Calculated properties

Task: estimate the r2SCAN meta-GGA result for Rb2Sr(TeO3)2 (space group R-3).
Answer: highest zone-centre vibrational wavenumber excluding the longitudinal-optical (LO) shift 759 1/cm, frequency ω of the phonon with the highest infrared intensity 706 1/cm, fraction of the total IR intensity in the strongest line 61 %, band strength A of the most intense infrared absorption 2426 km/mol per formula unit and volume-normalised total infrared band strength 17.75 km/mol per Å³

Q: What does r2SCAN+rVV10 give for Ba$_{3}$InS$_{4}$Cl (space group I4/mcm, #140)?
A: The highest zone-centre vibrational wavenumber excluding the longitudinal-optical (LO) shift is 358 1/cm, the position of the strongest Raman peak between 120 and 400 cm⁻¹ is 358 1/cm, the absolute Raman efficiency of the dominant line in the 120–400 cm⁻¹ window is 300.5 10⁻⁹ per cm and steradian, the Raman efficiency summed over all non-longitudinal modes between 120 and 400 cm⁻¹ is 621.0 10⁻⁹ per cm and steradian and the peak area of the strongest Raman mode in the 120–400 cm⁻¹ region normalized to the area of the entire spectrum is 36 %.

Q: What does r2SCAN meta-GGA give for TiMoAl$_{6}$ (space group P4/mmm, #123)?
A: The highest zone-centre vibrational wavenumber excluding the longitudinal-optical (LO) shift is 383 1/cm, the frequency of the lowest-lying optical mode is 155 1/cm and the root-mean-square vibrational frequency is 276 1/cm.

Q: What does r2SCAN meta-GGA give for LuCuSi (space group P63/mmc)?
A: The highest zone-centre vibrational wavenumber excluding the longitudinal-optical (LO) shift is 354 1/cm and the frequency of the lowest-lying optical mode is -30 1/cm.

Q: What does r2SCAN+rVV10 give for Cs2ZnGeS4 (space group C2)?
A: The highest zone-centre vibrational wavenumber excluding the longitudinal-optical (LO) shift is 403 1/cm, the position of the strongest Raman peak between 120 and 400 cm⁻¹ is 366 1/cm, the absolute Raman efficiency of the dominant line in the 120–400 cm⁻¹ window is 425.1 10⁻⁹ per cm and steradian, the Raman efficiency summed over all non-longitudinal modes between 120 and 400 cm⁻¹ is 801.7 10⁻⁹ per cm and steradian and the peak area of the strongest Raman mode in the 120–400 cm⁻¹ region normalized to the area of the entire spectrum is 46 %.

Q: What does r2SCAN meta-GGA give for MgPd$_{3}$H (space group Pm$\bar{3}$m, #221)?
A: The highest zone-centre vibrational wavenumber excluding the longitudinal-optical (LO) shift is 421 1/cm, the frequency of the lowest-lying optical mode is 119 1/cm and the frequency ω for in-phase motion of hydrogen and its periodic copies is 411 1/cm.

Task: estimate the r2SCAN meta-GGA result for NaLi$_{3}$PdH$_{4}$ (space group P$\bar{4}$3m, #215).
Answer: highest zone-centre vibrational wavenumber excluding the longitudinal-optical (LO) shift 1351 1/cm, frequency ω of the phonon with the highest infrared intensity 634 1/cm, fraction of the total IR intensity in the strongest line 65 %, band strength A of the most intense infrared absorption 4138 km/mol per formula unit and volume-normalised total infrared band strength 53.41 km/mol per Å³

Experimentally, LiAlH4 (alpha, monoclinic, P21/c) has a highest zone-centre phonon of 1829 cm⁻¹ (powder, 300 K, Raman spectroscopy).
Q: What does r2SCAN meta-GGA give for lithium aluminum hydride (LiAlH$_{4}$) (space group I4$_{1}$/a, #88)?
A: The highest zone-centre vibrational wavenumber excluding the longitudinal-optical (LO) shift is 1789 1/cm, the position of the strongest Raman peak between 120 and 400 cm⁻¹ is 173 1/cm, the absolute Raman efficiency of the dominant line in the 120–400 cm⁻¹ window is 200.2 10⁻⁹ per cm and steradian, the Raman efficiency summed over all non-longitudinal modes between 120 and 400 cm⁻¹ is 352.6 10⁻⁹ per cm and steradian and the peak area of the strongest Raman mode in the 120–400 cm⁻¹ region normalized to the area of the entire spectrum is 8 %.

Task: estimate the r2SCAN meta-GGA result for SrNb2O6 (space group P-31m).
Answer: highest zone-centre vibrational wavenumber excluding the longitudinal-optical (LO) shift 743 1/cm

Task: estimate the r2SCAN+rVV10 result for Tl$_{2}$AgScCl$_{6}$ (space group C2/m, #12).
Answer: highest zone-centre vibrational wavenumber excluding the longitudinal-optical (LO) shift 306 1/cm, position of the strongest Raman peak between 120 and 400 cm⁻¹ 306 1/cm, absolute Raman efficiency of the dominant line in the 120–400 cm⁻¹ window 248.5 10⁻⁹ per cm and steradian, Raman efficiency summed over all non-longitudinal modes between 120 and 400 cm⁻¹ 512.4 10⁻⁹ per cm and steradian and contribution of the strongest Raman mode between 120 and 400 cm⁻¹ to the total peak area above 50 cm⁻¹ (without longitudinal optical modes) 45 %

Task: estimate the r2SCAN meta-GGA result for NaSb(PO$_{4}$)$_{2}$ (space group C2/m, #12).
Answer: highest zone-centre vibrational wavenumber excluding the longitudinal-optical (LO) shift 1307 1/cm, position of the strongest Raman peak between 120 and 400 cm⁻¹ 373 1/cm, absolute Raman efficiency of the dominant line in the 120–400 cm⁻¹ window 195.7 10⁻⁹ per cm and steradian, Raman efficiency summed over all non-longitudinal modes between 120 and 400 cm⁻¹ 260.0 10⁻⁹ per cm and steradian and peak area of the strongest Raman mode in the 120–400 cm⁻¹ region normalized to the area of the entire spectrum 37 %

Q: What does r2SCAN meta-GGA give for cesium tin fluoride (CsSnF$_{3}$) (space group Pnma, #62)?
A: The highest zone-centre vibrational wavenumber excluding the longitudinal-optical (LO) shift is 485 1/cm, the position of the strongest Raman peak between 120 and 400 cm⁻¹ is 128 1/cm, the absolute Raman efficiency of the dominant line in the 120–400 cm⁻¹ window is 24.9 10⁻⁹ per cm and steradian, the Raman efficiency summed over all non-longitudinal modes between 120 and 400 cm⁻¹ is 50.7 10⁻⁹ per cm and steradian and the peak area of the strongest Raman mode in the 120–400 cm⁻¹ region normalized to the area of the entire spectrum is 11 %.